Simulation summary

MoV5 (C2/m), (110) face, 11.0 Å thick film / HISS / theoretical Eg 0.00 eV
Sc6PtTe2 (P-62m) / HSE06 / DOS within ~0.2 eV of EF 0.844 states/eV per atom
scandium monotelluride (ScTe) (P4/nmm), neutral tellurium-on-scandium antisite, cell size N_atoms = 32 / HISS / DOS within ~0.4 eV of EF 0.467 states/eV per atom
rock salt lead monotelluride (Fm-3m), palladium atom occupying a lead lattice site, site fraction 1/16 / TASK (remark: doubtful) / net spin magnetisation per cell 0.482 μB / maximum atom-resolved spin moment 0.200 μB
Chevrel-phase SnMo6Se8, gallium atom occupying a tin lattice site, site fraction 1/4 / GFN1-xTB (tight binding) / DOS within ~0.4 eV of EF 0.824 states/eV per atom
InPt4 (Imma) / r2SCAN / a-axis lattice constant 4.168 angstrom / unit cell dimension b 5.579 angstrom / lattice parameter c 14.03 angstrom / crystallographic density Dx 18.22 g/cc / average nearest-neighbor distance ⟨dNN⟩ 2.711 angstrom / minimum atomic pair distance r_min 2.636 angstrom
4H-stannic sulfide (P63mc), beryllium atom occupying a tin lattice site, site fraction 1/8 / DD-RSH-CAM / theoretical widest DOS gap near the Fermi level EF 2.334 eV / theoretical energy separation between the highest filled and lowest empty states 2.334 eV; vs lab value: undoped SnS2 (4-layer polytype, P63mc): band gap = 2.22 eV (optical absorption)
Pd2ZrSi2 (Cmc21), (010) face, 16.8 Å thick film / r2SCAN / average nearest-neighbor distance ⟨dNN⟩ 2.448 angstrom / film thickness measured between the outermost atomic centers 15.71 angstrom / minimum atomic pair distance r_min 2.313 angstrom
RbICl6 (R-3m) / LDA / electron effective mass 0.31 m0
NaKCsP (P-3m1) / PET-OMat-S (machine-learned potential) (remark: doubtful: it relaxed to a cell whose proportions differ from the given one's by over 8%; without LO-TO splitting) / highest Γ-point phonon frequency 181 cm⁻¹
GaB3N3P (P3m1), (11-20) face, 5.8 Å thick film / rev-vdW-DF2 / theoretical min. direct gap 1.043 eV
CrRbCs2F6 (Fm-3m) / PBEsol / K0 37 GPa
ZrTiNb2Ge2 (Fmm2) / BEEF-vdW / DOS within ~0.4 eV of EF 0.581 states/eV per atom
SrHOBr (P63mc), (11-20) face, 4.1 Å thick film / r2SCAN / surface energy σ 0.43 J/m²
MgCa2O3 (Immm) / GW (G0W0@PBEsol) / theoretical Eg 5.89 eV
Al3Ir (Cmcm), (010) face, 9.5 Å thick film / HSE06 / theoretical Eg 0.00 eV
In5Y4Ba (P4/mmm), (110) face, 8.0 Å thick film / SOGGA / DOS within ~0.2 eV of EF 0.985 states/eV per atom
strontium metavanadate (SrV2O6) (C2/m), (110) face, 6.7 Å thick film / PBEsol / surface energy σ 0.31 J/m²
sillimanite (Al2SiO5), arsenic atom occupying an oxygen lattice site (next to 1 Si), site fraction 1/20 / HSE06 / mean separation between the doped site and its nearest neighbour (NN) 2.224 angstrom / relative change in mean atomic volume 2.831 %
Bi2NiZr4 (I4/mcm), (101) face, 9.2 Å thick film / HSE06 / DOS within ~0.2 eV of EF 0.625 states/eV per atom
Fe3Pt2Ni5 (P4/mmm) / r2SCAN / DOS within ~0.2 eV of EF 0.965 states/eV per atom / spin polarization P close to the Fermi level -64.82 % / Hill-averaged shear modulus GH 58.24 GPa / polycrystalline Young's modulus (Hill) 159.8 GPa / elastic tensor component C11 292.3 GPa / elastic tensor component C12 131.8 GPa
Al4CuPdSc2 (Amm2), (110) face, 8.8 Å thick film / PBEsol / theoretical Eg 0.00 eV
Ga2InScN4 (C2/m), (010) face, 4.7 Å thick film / PBEsol / work function 4.42 eV
Sn3InRh4La2 (P-4m2) / HSE12 / DOS within ~0.4 eV of EF 0.499 states/eV per atom